PBEsol gives the (010) surface of MoAg in P21/m (12.3 Å film) an electron work function of 4.58 eV. LDA predicts that Hg on the In site in indium gallium scandium antimonide (InGaScSb3) in I4mm (1 in every 5 substituted) (remark: doubtful: it includes the strain energy of another functional's geometry) has a ΔE_sub of 0.36 eV. HSE06@PBE predicts that neutral As on the P site in In2Ga2As3P in Fmm2 (-1% biaxial strain in the (010) plane ({100} in the parent tetragonal cell), 32-atom supercell) has a calculated largest energy gap near the Fermi level of 0.800 eV and a calculated HOMO-LUMO gap of 0.800 eV. PBEsol predicts that WC-type tungsten mononitride(11-20) (8.5 Å thick layer) has an electron work function of 4.55 eV. As measured, WN (phase not stated) has a work function of 5 eV. MACE-MPA-0 (machine-learned potential) predicts that a neutral N vacancy (next to 3 Al and 3 In) in ScInAlN3 in P3m1 (24-atom cell, from the pure elements) has an E_form of 2.06 eV. PET-OMat-S (machine-learned potential) predicts that B1 scandium nitride(001) (4.5 Å thick layer) has a surface formation energy of 1.12 J/m². PBEsol gives BeSiP2 in R3m an a of 3.611 Å and a lattice parameter c of 17.57 Å. PBEsol+D3(BJ) gives Zn2SSe(11-20) in P3m1 (7.8 Å thick layer) an ionization potential of 6.01 eV. PBE predicts that Zr2PtZn intermetallic in P4mm has a DOS near EF (about ±0.4 eV) of 0.580 states/eV per atom. PBEsol gives the neutral P vacancy in Ga2PAs in Cm (-0.75% biaxial strain in the (11-20) plane (cubic {110}), 36-atom supercell, referenced to the pure elements) an E_form of 3.17 eV. PBEsol+D3(BJ) gives zinc-blende ZnS in F-43m an incompressibility of 87 GPa. In experiments on ZnS (F-43m), the bulk modulus is 77.6 GPa (zincblende). LDA gives the (010) surface of NaCd in Pmmn (7.8 Å film) (remark: doubtful) a DOS near EF (about ±0.2 eV) of 0.380 states/eV per atom. r2SCAN predicts that a (010) slab of MnFe2Co intermetallic in Imm2 (8.1 Å thick layer) (remark: doubtful: it includes the strain energy of another functional's geometry) has a surface formation energy of 2.30 J/m². HSE06 gives a free-standing 2D crystal of gallium aluminum oxide (GaAlO3) in R3m (number of layers: 1) a calculated Eg (direct) of 3.760 eV. Measurements on GaAlO3 (alloy, R-3c) find a band gap of 6.45 eV (film, XPS energy-loss onset). HSE06 predicts that a sheet of TiSn2S6 (remark: doubtful: the step to a band edge, which was taken from another method's bands, may not hold here) has a CBM depth below vacuum of 5.50 eV. PBEsol gives a (110) slab of Fe2Ni intermetallic in I4/mmm (5.2 Å thick layer) a DOS near EF (about ±0.2 eV) of 1.080 states/eV per atom, a spin polarisation in the vicinity of the Fermi level of -66.58 % and a largest single-site spin moment (m_max) of 2.844 μB.